monoclinic BiSbF6 (Pm, monoclinic) was studied in DFT (r2SCAN) (remark: without LO-TO splitting), where its highest-frequency Γ mode without LO–TO splitting equals 534 cm⁻¹.
Within DFT (r2SCAN), tetragonal Ti2VAu (P4_2/mmc, tetragonal) (wavelength: 633, thickness: 10) is found to have a smallest principal plasma frequency ħω_p of 2.44 eV, a reflectance R at λ = 633 nm of 69 %, a LSPR quality factor −ε′/ε″ (λ = 633 nm) of 0.46, a lightness L* of 85, an a* of 0.00 and a b* (yellowness/blueness) of 7.
tetragonal RaTiN2 (P4/nmm, tetragonal) was studied in DFT (r2SCAN), where its magnetic moment equals 0.00 μ_B/atom.
As measured, LiI (P63mc) has an optical gap of 6.12 eV (film, exciton spectrum). Within hybrid DFT (HSE06), hexagonal LiI (lithium iodide) (P6_3mc, hexagonal) is found to have a calculated band-gap energy of 5.48 eV.
hexagonal ThU3B8 (P6/mmm, hexagonal) was studied in DFT (PBEsol), where its mass density equals 12.66 g/cc and its density of states at the Fermi level equals 0.78 per eV per atom.
RaTeI (P4bm) (gap: HSE06, wavelength: 589, thickness: 500) was studied in DFT (r2SCAN), where its calculated Kane energy at the minimum direct band gap equals 0.63 eV.
monoclinic Ba3N4 (C2, monoclinic) (wavelength: 633, thickness: 10) was studied in DFT (r2SCAN), where its b* (yellowness/blueness) equals 17, its CIELAB chroma equals 17, its solar-weighted absorptance of a planar surface equals 48 %, its light transmittance τ_v of a layer of thickness 10 nm under daylight illumination equals 71 %, its width of the energy window where the principal components of Re ε differ in sign equals 1.37 eV and its 633 nm reflectivity contrast between light polarizations equals 45 points.
Experimentally, PbSO4 (orthorhombic, Pnma) has a formation enthalpy of -920 kJ/mol. Within DFT (r2SCAN), trigonal PbSO4 (plumbous sulfate) (P3_221, trigonal) is found to have a formation enthalpy of -1.56 eV atom⁻¹.
tetragonal K3In5Se8 (P422, tetragonal) was studied in an independent-particle absorption spectrum (r2SCAN+rVV10, shifted to HSE06's gap), where its birefringence value (Δn) at λ = 589 nm equals 0.188, its n at 589 nm equals 2.79 and its calculated offset of the absorption edge above E_g equals 0.07 eV.
Within DFT (r2SCAN), trigonal KLiZn2Bi2 (P-3m1, trigonal) is found to have a magnetic moment of 0.00 μ_B/atom.
monoclinic Bi3CdO5I (P2_1, monoclinic) was studied in r2SCAN+D4, where its signed distance to the hull of all other phases (positive above) equals 64 meV atom⁻¹.
Within DFT (r2SCAN), tetragonal CaRu2P2 (I4/mmm, tetragonal) is found to have a V/N of 16.2 Å³/atom.
Within r2SCAN+rVV10, rhombohedral K4BeSb2 (R-3m, rhombohedral) (remark: without LO-TO splitting) is found to have a highest-frequency Γ mode without LO–TO splitting of 725 cm⁻¹.
clinopyroxene CaZnGe2O6 (C2/c, monoclinic) was studied in DFT (r2SCAN), where its mass density equals 4.82 g/cc, its signed distance to the hull of all other phases (positive above) equals 10 meV atom⁻¹ and its cohesive energy (E_coh) equals 4.99 eV atom⁻¹.
Within DFT (r2SCAN), cubic Ni2AlGe (Fm-3m, cubic) is found to have a V/N of 11.9 Å³/atom.
Within r2SCAN+rVV10, rhombohedral TlO(OH) (R3m, rhombohedral) is found to have a calculated band-gap energy of 0.75 eV.